HISS gives monoclinic SnSiGe<sub>3</sub>O<sub>9</sub> (space group C2, monoclinic) an average volume per atom of 12.2 Å³ per atom.
HSE06 predicts that K4HClBr2 (space group P2/m) has an average volume per atom of 32.7 Å³ per atom.
r2SCAN+SOC predicts that Sc3AuGa2AlGe2 (space group Amm2) has an average volume per atom of 17.9 Å³ per atom.
r2SCAN gives trigonal MgAl<sub>2</sub>Si<sub>2</sub> (space group P-3m1, trigonal) an average volume per atom of 19.1 Å³ per atom.
r2SCAN+SOC gives rhombohedral Cd<sub>2</sub>Zn<sub>3</sub>S<sub>2</sub>Te<sub>3</sub> (space group R3m, rhombohedral) an average volume per atom of 27.3 Å³ per atom.
r2SCAN gives hexagonal Y<sub>2</sub>AgAuTe (space group P-6m2, hexagonal) (at 3 gigapascals) an average volume per atom of 25.5 Å³ per atom.
r2SCAN predicts that vanadium aluminium carbide MAX phase (space group P6<sub>3</sub>/mmc, hexagonal) (-1% biaxial strain parallel to (11-20)) has an average volume per atom of 11.7 Å³ per atom.
r2SCAN predicts that monoclinic Cd<sub>6</sub>Te<sub>5</sub>Se (space group Cm, monoclinic) (+2.25% biaxial strain parallel to (010)) has an average volume per atom of 35.0 Å³ per atom.
LDA gives hexagonal RhAl<sub>3</sub> (space group P6<sub>3</sub>/mmc, hexagonal) an average volume per atom of 14.9 Å³ per atom.
r2SCAN predicts that δ′-Ti2N (space group I41/amd) (+1% biaxial strain in the (001) plane) has an average volume per atom of 12.8 Å³ per atom. As measured, unstrained Ti2N (I41/amd) has a volume of 12.58 Å³/atom (diffraction).
rMS-RPBEl predicts that monoclinic LiS<sub>2</sub> (space group P2<sub>1</sub>/c, monoclinic) has an average volume per atom of 22.4 Å³ per atom.
LDA predicts that monoclinic Cd<sub>2</sub>Si<sub>2</sub>PSbAs<sub>2</sub> (space group C2, monoclinic) (uniaxial strain ∥ [010]: -1%) has an average volume per atom of 23.6 Å³ per atom.